Simulation summary

| Crystal | Space group | System | Functional | Remark | Result | measured |
|---|---|---|---|---|---|---|
| face-centered cubic Pd | - | - | AM05 | - | density of states within about 0.2 eV of the Fermi level 2.117 states/eV per atom; mean Fermi velocity 2.959 10⁵ m/s; shear modulus (Hill average) 53.73 GPa; Young's modulus (Hill average) 148.0 GPa; elastic constant C11 244.1 GPa; elastic constant C12 180.8 GPa | shear modulus = 44.1 GPa (polycrystal, 293 K), Young's modulus = 117 GPa (cold worked), C11 = 222.13 GPa (single crystal, 293 K, ultrasonic), C12 = 173 GPa (fcc) |
| hexagonal HfMoN₂ | P6̄m2 | - | PET-OMat-S (machine-learned potential) | - | shear modulus (Hill average) 73.31 GPa; Young's modulus (Hill average) 200.3 GPa; Poisson's ratio (Hill average) 0.366; longitudinal speed of sound in a polycrystal 5.911 km/s; transverse speed of sound in a polycrystal 2.715 km/s; elastic Debye temperature 391.1 K | - |
| 2H-NbSe₂ | - | +1% biaxial strain parallel to (0001) | PBE+D3(BJ) | - | density of states within about 0.2 eV of the Fermi level 0.892 states/eV per atom; energy relative to the unstrained cell 2.225 meV/atom; mean in-plane stress, positive in tension 1.903 GPa | - |
| CrPt2CoO4 | C2/m | +1.5% biaxial strain in the (001) plane, other dimensions held | SevenNet-0 (machine-learned potential) | doubtful: it relaxed to a cell whose proportions differ from the given one's by over 8% | energy relative to the unstrained cell 7.294 meV/atom; mean in-plane stress, positive in tension 6.421 GPa | - |
| tetragonal TiSnS₄ | I4̄m2 | P = 4.5 GPa | PBE | - | change in volume -7.812 % | - |
| orthorhombic TiNbRh₄Al₂ | Pmm2 | - | PBE | - | density of states within about 0.2 eV of the Fermi level 0.715 states/eV per atom | - |
| orthorhombic ordered Mg₀.₈Cd₀.₂O | Immm | P = 4 GPa | SevenNet-l3i5+D3(BJ) (machine-learned potential) | - | lowest optical phonon at the zone centre (negative if imaginary) 102.1 cm⁻¹ | - |
| monoclinic Ge₄OS₃ | Pm | -1.6% [010] uniaxial strain | rev-vdW-DF2 | - | longest distance from Ge to its first shell of neighbours 2.540 Å; mean transverse strain 0.806 % | - |
| monoclinic Co₂GeS₂Se | P2₁ | +1.2% biaxial strain parallel to (010) | PBEsol | - | volume 14.3 Å³/atom | - |
| trigonal Al₈P₂As₃Sb₃ | P3m1 | -2.4% [0001] uniaxial strain | r2SCAN | - | energy relative to the unstrained cell 6.225 meV/atom; uniaxial stress, positive in tension -3.361 GPa | - |
| orthorhombic MgZn₂O₃ | Cmc2₁ | +3% biaxial strain parallel to (001) | PBE+D3(BJ) | - | hole mass (harmonic mean over directions) 0.798 m_e | - |
| Zr2PbSiO8 | I-4 | - | MACE-MPA-0+D3(BJ) (machine-learned potential) | - | volume 11.3 Å³/atom | - |
| GaSbSe₂Te | - | freestanding sheet, isotropic in-plane strain of +3% | rSCAN | doubtful | electron affinity 5.38 eV | - |
| orthorhombic SrNiCd | Pnma | - | PBE | - | largest spin moment on one atom 0.000 μB | - |
| LaHf2TaO8 | I-4 | - | PBEsol | doubtful | mean electron mass 1.52 m_e | - |
| lithiophilite (LiMnPO₄) | - | -1.5% [001] uniaxial strain | r2SCAN | not the ground state | net moment 0.71 μB/atom | - |
| tetragonal Ba₃TaHf₂O₉ | P4/mmm | - | SevenNet-l3i5 (machine-learned potential) | - | lowest optical phonon at the zone centre (negative if imaginary) 66.00 cm⁻¹ | - |
| monoclinic RuIrCo₂ | C2/m | -1.6% [010] uniaxial strain | PBE | doubtful | net moment 0.61 μB/atom | - |
| monoclinic Pb₃CdSe₄ | C2/m | ε_biax = +3% in the (100) plane, all other strains zero | PET-MAD-S 1.6 (machine-learned potential) | - | energy relative to the unstrained cell 15.30 meV/atom; mean in-plane stress, positive in tension 2.680 GPa | - |
| orthorhombic CrTaO₄ | Cmmm | - | r2SCAN | - | largest spin moment on one atom 2.833 μB | - |
| trigonal InGa₃Al₂N₆ | P3m1 | -1% biaxial strain parallel to (112̄0) | HSE06@PBE | - | calculated band gap 2.24 eV | - |
| SnSi2 | I-4m2 | - | PBE0@PBE | - | calculated smallest direct gap 1.385 eV | - |
| Co4HfZrSi4 | C2/m | +3% uniaxial strain along [100] | PBEsol | - | lattice constant a 10.55 Å; lattice constant b 3.666 Å; lattice constant c 7.375 Å; density 7.746 g/cm³; mean distance to the nearest neighbour 2.343 Å; shortest distance from Co to its first shell of neighbours 2.215 Å | - |
| InGaAl2N4 | P3m1 | -0.5% uniaxial strain along [1-100] | HSE06@PBE | - | calculated smallest direct gap 2.388 eV | - |
| tetragonal HfO₂ | - | - | PBE | - | volume 11.4 Å³/atom | HfO2 (P21/c): volume = 11.53 Å³/atom (diffraction) |
| MgBi2TiO6 | R-3 | +3% biaxial strain in the (0001) plane, other dimensions held | PBEsol | - | mean distance to the nearest neighbour 2.080 Å; shortest distance from Ti to its first shell of neighbours 1.985 Å; longest distance from Ti to its first shell of neighbours 1.985 Å | - |
| monoclinic ordered Ge₀.₃₁₂₅Si₀.₆₈₇₅ | Pm | +0.5% biaxial strain parallel to (001) | PBEsol | - | volume 21.1 Å³/atom | - |
| ScCu2AlO4 | P-3m1 | - | PBEsol | - | static permittivity 11.4 | - |
| monoclinic HfPtSe₄ | P2/m | - | vdW-DF2 | - | calculated smallest direct gap 0.549 eV | - |
| monoclinic GaAl₃P₂As₂ | Pm | +2% biaxial strain parallel to (001) | PBE | - | volume 22.8 Å³/atom | - |
| orthorhombic Zn₄Te₂SSe | Amm2 | P = 4 GPa | PBEsol | - | calculated band gap 0.93 eV | - |
| monoclinic Pt₂PdNiSi₄ | Pm | +2% biaxial strain parallel to (100) | MACE-MPA-0 (machine-learned potential) | - | volume 14.7 Å³/atom | - |